Calculated properties

| formula | space group | system | expt. | functional | remark | result |
|---|---|---|---|---|---|---|
| Ni2PtAl3 | P3m1, #156 | (10-10)-plane biaxial strain: -0.5% | - | DFT-r2SCAN | - | average DOS within approximately ±0.2 eV of the Fermi level 0.459 states/eV per atom; total energy per atom referenced to zero strain 0.539 meV atom⁻¹; mean in-plane stress (negative in compression) -1.310 GPa |
| TbCuC2 | Amm2 | - | - | DFT-PBEsol | - | theoretical energy gap 0.00 eV |
| Ta2NbWCo8 | P-4m2, #115 | - | - | DFT-HSE06 | doubtful: it includes the strain energy of another functional's geometry | enthalpy of formation 0.41 eV atom⁻¹ |
| Au7In2Ga2 | C2/m | -1% biaxial strain in the (001) plane | - | DFT-PBEsol | - | V/N 19.3 Å^3/atom |
| Hf5Ni3 | P4/mmm, #123 | - | - | DFT-r2SCAN | - | V/N 17.2 Å^3/atom |
| SrSbS4 | P-1, #2 | (001)-plane biaxial strain: +1.5% | - | DFT-r2SCAN | - | theoretical energy gap 1.20 eV |
| Sc2MnCo3 | P-3m1, #164 | - | - | DFT-PBEsol | - | net magnetization 0.75 μB/atom |
| TiAuZn2 | P4/mmm, #123 | - | - | DFT (LDA) | - | enthalpy of formation -0.26 eV atom⁻¹ |
| Fe5Ge | P4/mmm, #123 | - | - | MS1 | - | V/N 11.8 Å^3/atom |
| CaGa2S4 | I4/m | - | - | DFT-PBEsol | without LO-TO splitting | highest phonon wavenumber at q = 0 (without LO–TO splitting) 392 cm⁻¹ |
| NbV2Pb6 | C222, #21 | - | - | SOGGA | doubtful: it includes the strain energy of another functional's geometry | enthalpy of formation 0.46 eV atom⁻¹ |
| La2Pd4P3 | I-4m2, #119 | - | - | DFT-PBEsol | without LO-TO splitting | highest phonon wavenumber at q = 0 (without LO–TO splitting) 382 cm⁻¹ |
| Mg4Pt2GaSn | P-6m2, #187 | +1% [1-100] uniaxial strain, lateral dimensions fixed | - | DFT-HSE06 | - | theoretical energy gap 0.00 eV |
| NiCo3Ge3Si | R3, #146 | - | - | PET-OMat-S (machine-learned potential) | - | V/N 12.2 Å^3/atom |
| RbTlP | C2/m | - | - | DFT-HSE06 | - | theoretical energy gap 0.25 eV |
| calcium thioaluminate (CaAl2S4) | I422, #97 | -0.8% [100] uniaxial strain | - | DFT-PBEsol | - | electron effective mass 0.47 mₑ |
| S2As2O9 | P21/c, #14 | pressurized to 2 GPa | S2As2O9 (P21/c) at ambient pressure: volume = 14.13 Å³/atom (diffraction) | rVV10 | - | V/N 13.0 Å^3/atom |
| bcc copper | - | - | - | PET-MAD-S 1.6 (machine-learned potential) | - | energy relative to fcc 35.24 meV atom⁻¹ |
| PbSiOSe2 | P212121, #19 | - | - | DFT-HSE06 | - | θ_D^el 195.5 K |
| BaNb2O6 | Pmma | +1.6% biaxial strain in the (010) plane | unstrained BaNb2O6 (P21/c): volume = 13.86 Å³/atom (diffraction) | DFT-r2SCAN | - | V/N 14.5 Å^3/atom |
| Lu5Cu4Al | P4/mmm, #123 | - | - | PET-OMat-S (machine-learned potential) | - | C44 46.43 GPa; ν_H 0.284; polycrystalline longitudinal elastic wave velocity v_l 3.601 km s⁻¹; transverse elastic wave velocity in the polycrystal 1.977 km s⁻¹; θ_D^el 242.2 K |
| Sc2GeO5 | C2/c, #15 | +2% [010] uniaxial strain, lateral dimensions fixed | - | DFT-r2SCAN | - | electron effective mass 0.91 mₑ |
| stannite Cu2CdSnS4 | I-42m | -1% uniaxial strain along [100] | - | MS0 | - | V/N 21.3 Å^3/atom |
| Mg6AgGa2 | P-62m | on the lattice of Mg6CuGa2 | - | MS1 | - | average DOS within approximately ±0.2 eV of the Fermi level 0.357 states/eV per atom |